compound  symmetry  functional  remark  calculated E_g [eV]  experiment
Ba2AgO2Cl  R-3m  HSE  -  4.0  -
Tl₂SnSb₂Se₆  P-3, No. 147  HSE06 with spin-orbit coupling  -  1.1  -
Co₂₁Sn₂B₆  Fm-3m, No. 225  GGA-PBEsol  -  0.0  -
Sm3Au3Bi4  I-43d  HSE  4f levels left out  0.7  -
hauerite (MnS₂)  -  HSE  -  2.2  band gap = 2.0 eV (approximate value quoted from Zhou et al.)
CaGaGeH  P3m1, No. 156  r²SCAN  -  0.7  -
ordered Mg₀.₅Zn₀.₅Se  I-42d, No. 122  r²SCAN  -  2.6  -
CaGe₂O₅  Pbam, No. 55  HSE  -  4.9  -
Mn3Co2  P4132  r²SCAN  -  0.0  -
MnC₄N₄H₂₀Te₂  P-1, No. 2  HSE  -  2.5  -
LiPr2OsO6  P21/c  HSE  4f levels left out  2.4  -
Ca4Al6O12S  I-43m  HSE  -  5.0  -
MnGaB  Cmmm, No. 65  r²SCAN  -  0.0  -
chalcopyrite CuBS₂  -  HSE  -  2.7  optical gap = 3.61 eV (at an unstated temperature, by diffuse reflectance, on a powder)
Ag3PSe4  Pmn21  an optimally tuned hybrid with spin-orbit coupling  -  1.6  -
cubic RuO₄  -  r2SCAN+rVV10  -  2.6  -
ilmenite-type KSbO₃  -  HSE  -  4.7  -
TlZnF₃  Pm-3m, No. 221  HSE  -  5.1  -
Al₂SnO₄  Ama2, No. 40  r²SCAN  -  4.1  -
KCdAs  P4/nmm, No. 129  HSE  -  0.9  -
Cd₃Te₂Se  Cc, No. 9  HSE  -  1.5  -
Rb₂LiScF₆  Fm-3m, No. 225  HSE  -  9.4  -
SrAlSiN₃  Cc, No. 9  HSE  -  4.6  -
Ca₂ZnSn₃  P6₃/mmc, No. 194  r²SCAN  -  0.0  -